According to r²SCAN, the point defect W_Zr (site 2 of 2) in Zr4NbC5 (I4/mmm) (dopant: W, 25%) has a DOS near E_F (about ±0.4 eV) of 0.309 states/eV per atom.
According to HSE, Ba3ScIr2O9 (P-3m1) has a largest single-site spin moment (m_max) of 0.882 Bohr magnetons.
According to GGA-PBEsol, the point defect Zn_Sn (next to 2 Ag and 5 Au) in Au7AgIn6Sn2 (Pmm2) (1-in-4 replacement) has a DOS near E_F (about ±0.4 eV) of 0.312 states/eV per atom.
According to optB88-vdW, the point defect Sc_Zr (site 2 of 2) in ZrMoN2 (R-3) (1-in-12 replacement) has a DOS near E_F (about ±0.4 eV) of 0.330 states/eV per atom.
According to sX-LDA, the (110) face of PbSn2SSe2 (I4/mmm) (14.8 Å thin film) has an E_vac − E_VBM of 4.1 eV.
At the r²SCAN level, the (100) surface of BaPt4Si4 (I4/m) (4.2 Å film) shows a workfunction of 4.5 eV.
According to GGA-PBEsol, the (10-10) surface of Cs2BiF6 (P-3m1) (22.4 Å film) has a workfunction of 5.2 eV.
According to LAK, Rb4SSe (R-3m) has an average electron effective mass of 0.34 m0.
At the GGA-PBEsol level, MoZr2N3 (P21/m) shows a calculated energy gap of 0.0 eV.
According to BEEF-vdW, the point defect Na_Ca in SrCaPd4Sn2 (P-6m2) (1-in-4 replacement) has a DOS near E_F (about ±0.4 eV) of 0.497 states/eV per atom.
At the HSE12 level, a slab model of the (100) surface of Sr2NiO3Cl (~8 Å thick, outermost Ni replaced by Co) shows a magnetization M of 0.4 Bohr magnetons per atom.
When undoped LaVO4 (monoclinic monazite, P21/c) is measured, the band gap is 3.4 eV (powder, 300 K, diffuse reflectance). According to HSE, the point defect Gd_V in monoclinic lanthanum orthovanadate (1-in-4 replacement) (remark: doubtful) has a calculated largest E_g near the Fermi energy of 2.045 eV.
According to r²SCAN, the point defect C_i^{0} in SrCuGaSi2 (I-4m2) (25 atoms per supercell, pure elements as reference) has an E_f of 2.0 eV.
At the r²SCAN level, SrRh2SiGe (P4/nmm) shows a ΔH_f of -0.8 eV per atom.
According to LDA, the point defect O_B in B27-titanium monoboride (1-in-16 replacement) has a DOS near E_F (about ±0.4 eV) of 0.535 states/eV per atom.
At the vdW-DF-C09 level, a slab model of the (110) surface of Ca3Ga4Si2 (thickness: approx. 8 Å, indexing: ordered cell, substitution: Y for outermost Ca) shows a workfunction of 4.0 eV.